Calculated properties

## Ta3Mo2VC6 (Pm)
SevenNet-0 (machine-learned potential) results
ΔHf: -0.4 eV/atom

## Ga8ZnV2La2 (I4/mmm, #139)
DFT (PBE) results
ΔHf: -0.3 eV/atom

## CdSnPbSe3 (I4mm, #107)
DFT (PBEsol) results
ΔHf: -0.5 eV/atom

## SbTe (P63/mmc, #194), starting model isostructural with NiAs
DFT (PBEsol) results
ΔHf: 0.1 eV/atom

## Zr2RhAuSn2 (R3m)
DFT (PBE) results
remark: doubtful: it includes the strain energy of another functional's geometry
ΔHf: -0.7 eV/atom

## CrHfN (Cmmm, #65)
DFT (PBE) results
ΔHf: -0.8 eV/atom

## ordered HgS0.5Se0.5 (R-3m, #166)
WC results
ΔHf: -0.3 eV/atom

## ordered Sn0.5Si0.5PbO4 (Cmm2, #35)
DFT (PBE) results
remark: doubtful: it includes the strain energy of another functional's geometry
ΔHf: -1.2 eV/atom

## PbBaPBr (Pmm2, #25)
DFT (PBEsol) results
ΔHf: -0.8 eV/atom

## Al3N2P (P3m1)
DFT (PBEsol) results
ΔHf: -0.9 eV/atom

## BaAl2HfO6 (P4/mmm)
DFT (PBE) results
ΔHf: -2.8 eV/atom

## TiZr2N3 (C2/m, #12), C2/m configuration, 44% heteroatomic pairs
BLYP results
remark: doubtful: it includes the strain energy of another functional's geometry
ΔHf: -1.6 eV/atom

## InMnNi2 (Pm-3m, #221)
DFT (PBEsol) results
remark: doubtful: it includes the strain energy of another functional's geometry
ΔHf: 0.0 eV/atom
lab value: InMnNi2 (Fm-3m): formation enthalpy -97.99 kJ/mol (298 K, direct reaction calorimetry)

## Ag2ZnSiSe4 (C2), C2 order
r2SCAN+D3(BJ) results
remark: doubtful: it includes the strain energy of another functional's geometry
ΔHf: -0.3 eV/atom

## Ga4B2N3P3 (P3m1, #156)
rev-vdW-DF2 results
ΔHf: -0.2 eV/atom

## BaTi2HfO6 (R32)
PW91 results
remark: doubtful: it includes the strain energy of another functional's geometry
ΔHf: -3.1 eV/atom

## MoPtTe4 (P2/m, #10)
optB88-vdW results
ΔHf: -0.1 eV/atom

## Ta3C2 (P63/mmc, #194)
PET-MAD-S 1.6 (machine-learned potential) results
ΔHf: -0.4 eV/atom

## L12 PtNi3 (Pm-3m, #221)
DFT (r2SCAN) results
ΔHf: -0.1 eV/atom

## Ga3P2N (Cmc21, #36)
DFT (PBEsol) results
ΔHf: -0.4 eV/atom

## BiAl2Br (Cm, #8)
r2SCAN+D3(BJ)-ATM results
remark: doubtful: it includes the strain energy of another functional's geometry
ΔHf: -0.2 eV/atom

## Hf2SiC (P4/mmm)
DFT (PBEsol) results
ΔHf: -0.4 eV/atom

## ordered Mg0.5Cd0.25Zn0.25Se (R-3m, #166)
RPBE results
ΔHf: -0.8 eV/atom

## ordered InGa0.5Al0.5O3 (R3, #146)
DFT (PBE) results
remark: doubtful: it includes the strain energy of another functional's geometry
ΔHf: -1.9 eV/atom